| Formula | Symmetry | System | Theory | Result | measured |
|---|---|---|---|---|---|
| barium hexafluoronickelate(IV) | No. 166 | - | r2SCAN | lattice constant a 7.308 Å; lattice constant c 6.960 Å; density 4.798 g/cm³; mean distance to the nearest neighbour 1.909 Å | - |
| Co₂Pt₅Zr | No. 139 | FM state | PBEsol | lattice constant a 3.912 Å; lattice constant c 15.17 Å; density 16.95 g/cm³; mean distance to the nearest neighbour 2.636 Å | - |
| Ge₂InMgPd₈Pt₂ | No. 139 | - | r2SCAN | lattice constant a 5.657 Å; lattice constant c 14.00 Å; density 11.31 g/cm³; mean distance to the nearest neighbour 2.588 Å; shortest distance from In to its first shell of neighbours 2.829 Å; longest distance from In to its first shell of neighbours 2.842 Å | - |
| C₁₀H₈N₂ | No. 14 | uniaxial strain ∥ [001]: +2% | HSE06+D3 | lattice constant a 3.927 Å; lattice constant b 9.169 Å; lattice constant c 11.73 Å; density 1.228 g/cm³; mean distance to the nearest neighbour 1.163 Å; shortest distance from N to its first shell of neighbours 1.169 Å | C10H8N2 (P21/c): a = 3.975, b = 9.263, c = 11.591 Å (100 K, diffraction, on the paper's own axes) |
| InMn₂Rh₃ | No. 123 | uniaxial strain ∥ [001]: +1.6% | PBEsol | lattice constant a 3.033 Å; lattice constant c 9.364 Å; density 10.28 g/cm³; mean distance to the nearest neighbour 2.624 Å; shortest distance from In to its first shell of neighbours 2.768 Å; longest distance from In to its first shell of neighbours 3.205 Å | - |
| C₆H₁₄N₄O₄S₂ | No. 2 | - | HSE06+D3 | lattice constant a 6.023 Å; lattice constant b 7.488 Å; lattice constant c 8.379 Å; density 1.462 g/cm³; mean distance to the nearest neighbour 1.145 Å; shortest distance from O to its first shell of neighbours 1.210 Å | a = 6.03, b = 7.511, c = 8.414 Å (single crystal, 100 K, single-crystal X-ray diffraction, on the paper's own axes) |
| TcCl6 | P-31m | - | r2SCAN+rVV10 | lattice constant a 5.877 Å; lattice constant c 5.338 Å; density 3.230 g/cm³; mean distance to the nearest neighbour 2.282 Å | - |
| Ag₂BaPd | No. 63 | ε_biax = -1.6% in the (100) plane | r2SCAN | lattice constant a 4.581 Å; lattice constant b 10.87 Å; lattice constant c 7.856 Å; density 7.805 g/cm³; mean distance to the nearest neighbour 2.814 Å; shortest distance from Pd to its first shell of neighbours 2.742 Å | - |